Computed values

In₆OsFe (Pmn2₁, No. 31) by DFT-r2SCAN -> volume 21.8 Å3/atom
Ga₂In₂Se₃Te (Pm, No. 6) by rev-vdW-DF2 -> volume 28.8 Å3/atom
Pt4Cu3AgBi8 (P-3m1) by SOGGA -> volume 22.0 Å3/atom
Y2RhSn (P21/m) by PET-MAD-S 1.6 (machine-learned potential) -> volume 24.9 Å3/atom
GeBiTe3 (C2/m) by DFT-PBEsol -> volume 30.0 Å3/atom
TaRh2Ni (I4/mmm) by MACE-MPA-0 (machine-learned potential) -> volume 14.2 Å3/atom
Cd2HgS3 (Cmc21) by Stillinger-Weber (force field) -> volume 24.9 Å3/atom
Mg4AuO5 (I4/m) by DFT-PBEsol -> volume 10.2 Å3/atom
AuAg₂Ca₃PSb₂ (Amm2, No. 38) by BEEF-vdW -> volume 24.2 Å3/atom
Ag₃AuPt₂ (P3̄m1, No. 164) by DFT-PBEsol -> volume 16.0 Å3/atom
PtPd₅Sc₂Si (Cm, No. 8) by SevenNet-l3i5 (machine-learned potential) -> volume 16.8 Å3/atom
Sr2Pt2In (C2/c) by MACE-MPA-0 (machine-learned potential) -> volume 25.9 Å3/atom [measured: volume 24.86 Å³/atom (diffraction)]
WCo₂Si₂ (I4/mmm, No. 139) by MACE-MPA-0 (machine-learned potential) -> volume 11.6 Å3/atom
Zn₃Hg₂Se₂S₂Te (Pm, No. 6) by DFT-PBEsol -> volume 24.7 Å3/atom
TaWCo4 (P63mc) by EAM (force field) -> volume 12.9 Å3/atom
Zn₃PtPd₃Mn (Pmmm, No. 47) by r2SCAN+rVV10 -> volume 14.0 Å3/atom